DFT (LDA) predicts that a sheet of Nb2TeSSe2 has a cell parameter a of 3.395 Å, a mean nearest-neighbor separation of 2.529 Å, a thickness t measured between outermost atomic centres of 3.614 Å, a S–neighbour distance averaged over the 3 closest atoms of 2.422 Å and a Te–neighbour distance averaged over the 3 closest atoms of 2.776 Å.
DFT-r2SCAN predicts that CdZn5S6 (P3m1) has a cell parameter a of 3.853 Å and a c-axis length of 19.08 Å.
DFT-r2SCAN gives rhombohedral Al5P3As2 (R3m) a cell parameter a of 3.927 Å and a c-axis length of 48.08 Å.
DFT-PBEsol predicts that a Zr-on-Nb substitution in D022 niobium trialuminide (1 in every 9 substituted) has a cell parameter a of 3.835 Å, a c-axis length of 8.609 Å, an average nearest-neighbor distance at the 12-coordinate dopant site of 2.845 Å and a relative change in mean atomic volume of 1.096 %.
PBE+D3(BJ) predicts that Br substituting for Te in Bi2TeI (R-3m) (25% Br) has a cell parameter a of 4.458 Å, a c-axis length of 50.93 Å, an average nearest-neighbor distance at the 3-coordinate dopant site of 2.964 Å and a relative change in mean atomic volume of 0.391 %.
DFT-PBEsol gives a Ge-on-Al substitution in tetragonal BAlN2 (P-4m2) (at a (001) biaxial strain of -1% (ordered structure's axes), site fraction 1/8) a cell parameter a of 2.769 Å, a c-axis length of 4.153 Å, an average nearest-neighbor distance at the 4-coordinate dopant site of 1.843 Å and a relative change in mean atomic volume of 0.024 %.
DFT-PBEsol gives Sn substituting for Al in Al2Cu (P-3m1) (1 in 18) a cell parameter a of 2.893 Å, a c-axis length of 6.139 Å, an average nearest-neighbor distance at the 12-coordinate dopant site of 2.878 Å and a relative change in mean atomic volume of 2.560 %.
DFT-PBE predicts that Ga substituting for Pt (next to 8 Al, 2 Cu, 1 Ni and 3 Pt) in Pt2NiCuAl4 (C2) (1 in 8) has a cell parameter a of 6.019 Å, a unit-cell parameter b of 11.96 Å, a c-axis length of 3.075 Å, an average nearest-neighbor distance at the 14-coordinate dopant site of 2.827 Å and a relative change in mean atomic volume of 0.532 %.
DFT-PBE gives a Ga-on-Cd substitution (site 2 of 2) in trigonal MgCdZnS3 (P3m1) (1 in every 6 substituted) a cell parameter a of 4.008 Å, a c-axis length of 19.80 Å and a relative change in mean atomic volume of -0.093 %.
DFT-PBE gives MgZn2O3 (Cm) a cell parameter a of 11.93 Å, a unit-cell parameter b of 3.294 Å, a c-axis length of 7.736 Å, a crystallographic density Dx of 4.577 g/cm3, a mean nearest-neighbor separation of 1.992 Å and an angle between the a and c axes of the conventional cell of 104.2 °.
DFT-r2SCAN gives Zn substituting for Li in LiAuS (Fddd) (1 in 8) a cell parameter a of 8.784 Å, a unit-cell parameter b of 9.229 Å, a c-axis length of 11.24 Å, an average nearest-neighbor distance at the 4-coordinate dopant site of 2.382 Å and a relative change in mean atomic volume of -0.381 %.
DFT-r2SCAN predicts that a S-on-As substitution (site 1 of 4) in monoclinic In5PAs4 (Cm) (1 in every 12 substituted) has a cell parameter a of 7.481 Å, a unit-cell parameter b of 4.308 Å, a c-axis length of 17.59 Å, an average nearest-neighbor distance at the 4-coordinate dopant site of 2.666 Å and a relative change in mean atomic volume of 0.586 %.
DFT-PBEsol predicts that cubic palladium diantimonide (Pa-3) has a cell parameter a of 6.461 Å, a crystallographic density Dx of 8.616 g/cm3, a mean nearest-neighbor separation of 2.674 Å and a separation of the closest pair of atoms of 2.674 Å. In the lab, PdSb2 (Pa-3) shows a = 6.458 Å (diffraction) and a density of 8.625 g/cm³ (pyrite, 298 K).
PBE+D3(BJ) gives rhombohedral tantalum(IV) sulfide (R-3m) a cell parameter a of 3.328 Å, a c-axis length of 35.20 Å, a crystallographic density Dx of 7.230 g/cm3, a mean nearest-neighbor separation of 2.466 Å and an average interlayer spacing of 5.867 Å. Measurements on it find a = 3.335, c = 35.85 Å (6R). Measurements on TaS2 (hexagonal) find a density of 6.86 g/cm³ (298 K).
DFT-PBE gives hexagonal Ti2GaAs3 (P-6m2) a cell parameter a of 3.612 Å, a c-axis length of 10.40 Å, a crystallographic density Dx of 5.515 g/cm3, a mean nearest-neighbor separation of 2.645 Å and a separation of the closest pair of atoms of 2.571 Å.
DFT-PBEsol predicts that a Bi-on-Ge substitution in hexagonal Ge3Si3N8 (P-6) (1 in every 6 substituted) has a cell parameter a of 7.935 Å, a c-axis length of 3.040 Å, an average nearest-neighbor distance at the 4-coordinate dopant site of 2.135 Å and a relative change in mean atomic volume of 4.087 %.
r²SCAN+D3(BJ) gives a Sc-on-Hf substitution (next to 4 S and 2 Se) in monoclinic Hf3ZrS5Se3 (Cm) (1 in every 6 substituted) a cell parameter a of 24.55 Å, a unit-cell parameter b of 3.687 Å, a c-axis length of 6.390 Å, an average nearest-neighbor distance at the 6-coordinate dopant site of 2.607 Å and a relative change in mean atomic volume of -1.218 %.
DFT-PBEsol gives a Pd-on-Cu substitution in monoclinic Co2Cu (P2/m) (with 8.33% palladium) a cell parameter a of 4.339 Å, a unit-cell parameter b of 2.464 Å, a c-axis length of 6.084 Å, an average nearest-neighbor distance at the 12-coordinate dopant site of 2.526 Å and a relative change in mean atomic volume of 1.111 %.
DFT-PBEsol predicts that Sc2Ga2AlN5 (R-3m) has a cell parameter a of 3.051 Å and a c-axis length of 36.79 Å.
DFT-PBEsol gives tetragonal TiGeO4 (P-42_1m) a cell parameter a of 4.496 Å, a c-axis length of 5.883 Å, a crystallographic density Dx of 5.152 g/cm3, a mean nearest-neighbor separation of 1.905 Å and a separation of the closest pair of atoms of 1.892 Å.
DFT-PBEsol predicts that cubic rubidium hexafluoronickelate(IV) (Fm-3m) has a cell parameter a of 8.411 Å. As measured, it has a = 8.45 Å (cubic).
PBE+D3(BJ) gives trigonal MoWSSe3 (P3m1) a cell parameter a of 3.247 Å and a c-axis length of 12.58 Å.
DFT-r2SCAN gives orthorhombic Ti2CN (Pmm2) a cell parameter a of 2.681 Å, a unit-cell parameter b of 2.974 Å and a c-axis length of 5.146 Å.
DFT-r2SCAN predicts that monoclinic LiGaSiO4 (C2/m) has a cell parameter a of 9.816 Å, a unit-cell parameter b of 5.644 Å and a c-axis length of 4.754 Å.